DFT results

cubic FeLiCs₂Cl₆ (Fm-3m); MS-PBEl (remark: not the ground state); maximum local spin moment 4.011 Bohr magnetons
MgLaIrSi2 (I-4m2), (100) surface, 6.2 Å film; r2SCAN; surface energy 1.52 J/m2
Y2Ir3Rh (R-3m); WC; electronic density of states near the Fermi level (within about 0.4 eV) 0.719 states/eV per atom
monoclinic HZn₂BO₄ (P2₁); HSE12s; calculated largest energy gap near the Fermi level 5.253 eV; calculated energy gap between occupied and unoccupied states 5.253 eV [experimental value: band gap = 5.33 eV (powder, 295 K, diffuse reflectance)]
orthorhombic CrScO₃ (Pnma), neutral oxygen vacancy (V_O) (site 2 of 2), 40 atoms per supercell, pure elements as reference; HSE06 (remark: not the ground state; doubtful: it includes the strain energy of another functional's geometry); formation enthalpy 5.65 eV
(1 0 0)-oriented orthorhombic Cu₂SiS₃ surface (Cmc2₁), 5.4-Å-thick slab; LDA; calculated minimum vertical band gap 1.931 eV [experimental value: bulk Cu2SiS3 (Cc): band gap = 2.56 eV (powder)]
trigonal SnTiZrS₆ (P3m1), tantalum replacing titanium (Ta_Ti), 1 out of 4; LDA (remark: doubtful); net μ_spin per cell 0.260 Bohr magnetons; maximum local spin moment 0.057 Bohr magnetons
tetragonal Co₂RhFe₃ (P4/mmm); PET-OMat-S (machine-learned potential); mean atomic volume 12.2 Å3/atom